Calculated properties

PET-MAD-S 1.6 (machine-learned potential) predicts that Cd2HgS2Se in P3m1, #156 ((0001)-plane biaxial strain: +1.6%) has a volume per atom of 27.2 Å³ per atom.

PET-OMAD-S (machine-learned potential) predicts that Na2BaMgPNO8 in P3, #143 (ε_[11-20] = +2.4%, uniaxial) has a volume per atom of 11.9 Å³ per atom.

MACE-MPA-0 (machine-learned potential) predicts that titanium aluminide (TiAl) in P-6m2, #187 ((0001)-plane biaxial strain: -3%) has a volume per atom of 15.8 Å³ per atom.

PET-MAD-S 1.6 (machine-learned potential) gives Pb4C3Ge in P-43m, #215 (ε_[110] = -0.75%, uniaxial) a volume per atom of 21.8 Å³ per atom.

PET-OMat-S (machine-learned potential) predicts that lead mercury tin sulfide (Pb3HgSnS5) in I4mm, #107 (under 1 GPa pressure) has a volume per atom of 25.4 Å³ per atom.

DFT-PBEsol predicts that Mn2NiO3 in P-3m1 (-1.6% uniaxial strain along [0001]) has a volume per atom of 9.6 Å³ per atom.

DFT-PBEsol gives intermetallic AuAg in P4/mmm, #123 a volume per atom of 16.7 Å³ per atom.

optB88-vdW gives intermetallic TiMo in R-3m, #166 a volume per atom of 16.3 Å³ per atom.

r2SCAN+rVV10 predicts that rock-salt lutetium monosulfide in Fm-3m, #225 has a volume per atom of 19.0 Å³ per atom. As measured, it has a volume of 19.21 Å³/atom (diffraction).

DFT-PBEsol predicts that indium aluminum nitride (InAlN2) in Pmn21, #31 has a volume per atom of 12.7 Å³ per atom.

DFT-PBEsol predicts that lanthanum manganese aluminum oxide (La2MnAlO6) in P4/mmm, #123 has a volume per atom of 11.0 Å³ per atom.

revTPSS gives fcc Ir in Fm-3m a volume per atom of 14.1 Å³ per atom. In the lab, Ir (Fm-3m) shows a volume of 14.15 Å³/atom (diffraction).

Tersoff (force field) gives SiGe in P3m1, #156 a volume per atom of 21.3 Å³ per atom.

DFT-PBE gives Sn5SeTe4 in I4/mmm, #139 a volume per atom of 32.4 Å³ per atom.

DFT (LDA) predicts that Fe2SeTe in P4mm, #99 ((001)-plane biaxial strain: -3.6%) has a volume per atom of 17.7 Å³ per atom.

DFT-PBEsol predicts that strontium hafnium ruthenium oxide (Sr2HfRuO6) in I4/m, #87 ((100)-plane biaxial strain: +1%) has a volume per atom of 12.8 Å³ per atom.

DFT-r2SCAN gives niobium titanium oxide (NbTi3O8) in P63mc, #186 a volume per atom of 11.8 Å³ per atom.

PET-OMAD-S (machine-learned potential) gives SnTe in P63/mmc (started as wurtzite) a volume per atom of 38.8 Å³ per atom. In experiments on SnTe (Fm-3m), the volume is 31.45 Å³/atom (diffraction).

Stillinger-Weber (force field) predicts that 10H-zinc sulfide (ε_[11-20] = -1%, uniaxial) has a volume per atom of 19.7 Å³ per atom. Experimentally, unstrained ZnS (10-layer polytype, P63mc) has a volume of 19.76 Å³/atom (diffraction).

PBE+D3(BJ) gives strontium lanthanum mercury selenide (SrLa4HgSe8) in I-4, #82 a volume per atom of 26.6 Å³ per atom.

CHGNet 0.3.0 (machine-learned potential) predicts that gamma-Ca2SiO4 in Pnma (-1.5% biaxial strain in the (001) plane) has a volume per atom of 13.9 Å³ per atom. As measured, unstrained Ca2SiO4 (Pnma) has a volume of 13.81 Å³/atom (diffraction).

DFT-PBE gives calcium hafnium platinum oxide (Ca2HfPtO6) in C2/m, #12 a volume per atom of 12.3 Å³ per atom.

vdW-DF-C09 gives Sn2SSe in Pmm2, #25 a volume per atom of 26.0 Å³ per atom.

DFT (LDA) predicts that Ba2CdTeS6 in I4/m has a volume per atom of 25.4 Å³ per atom.

MACE-MPA-0 (machine-learned potential) gives lead cadmium tin sulfide (PbCdSn2S4) in C2/m, #12 a volume per atom of 25.3 Å³ per atom.

DFT-PBE predicts that CoNiSi4 in R-3m (-0.8% biaxial strain in the (0001) plane) has a volume per atom of 13.0 Å³ per atom.

DFT-PBE predicts that alpha-CsPbI3 in Pm-3m has a volume per atom of 52.6 Å³ per atom. When CsPbI3 (Pnma) is measured, the volume is 47.46 Å³/atom (295 K, diffraction).

DFT-PBEsol predicts that gallium indium nitride (GaInN2) in P3m1, #156 has a volume per atom of 13.4 Å³ per atom.

r2SCAN+D3(BJ) gives lithium chloride (LiCl) in I4/mmm, #139 a volume per atom of 19.3 Å³ per atom. In experiments on LiCl (Fm-3m), the volume is 17.00 Å³/atom (diffraction).

DFT-PBEsol gives WC-type NbN in P-6m2 a volume per atom of 10.6 Å³ per atom. Experimentally, it has a volume of 10.44 Å³/atom (diffraction).

MACE-MPA-0 (machine-learned potential) predicts that Zr2NbCN2 in Pm, #6 has a volume per atom of 12.9 Å³ per atom.

optB86b-vdW gives ZrTiSi4 in F222 (+0.8% biaxial strain in the (010) plane) a volume per atom of 15.6 Å³ per atom.